First-principles data

Formula & Symmetry & Theory & Calculated band gap [eV] & experiment \\
\hline
CuP15 & P-1 & DFT-HSE06 & 2.10 & - \\
GeS & R-3m & r2SCAN+D4 & 0.31 & GeS (Pnma): band gap = 1.59 eV (single crystal, room-temperature absorption) \\
tetragonal KSr2Hf2TiON5 & P4/nmm & DFT-HSE06 & 2.10 & - \\
Gd7GaNbV7O32 & Cm & DFT-HSE06 & 3.93 & - \\
tetragonal EuZn7Ni8(CN)32 & I-42m & HSEsol & 2.17 & - \\
triclinic Co5Ta2Si2O14 & P-1 & r2SCAN+U+rVV10 & 2.84 & - \\
triclinic TlCu12In6Al5S24 & P1 & r2SCANh & 0.81 & - \\
rhombohedral Pt3In2P2 & R-3m & DFT-HSE06 & 0.00 & - \\
RbSc13Ti6S32 & P-1 & r2SCAN+rVV10 & 0.56 & - \\
monoclinic ordered OsGe0.25Si0.75 & P2_1 & DFT-r2SCAN & 0.52 & - \\
wurtzite SiC & - & evGW0 & 3.57 & band gap = 3.3 eV (2H, indirect) \\
rhombohedral GeSi6C7 & R3 & DFT-HSE06 & 2.29 & - \\
orthorhombic Ac9Sb4As2N3 & Pnma & DFT-HSE06 & 0.71 & - \\
RaSn2O5 & P21/c & DFT-HSE06 & 4.01 & - \\
tetragonal Be4HgPo4Te & I-4 & DFT-HSE06 & 1.84 & - \\
trigonal NiAl2S4 & P-3m1 & DFT-HSE06 & 2.34 & - \\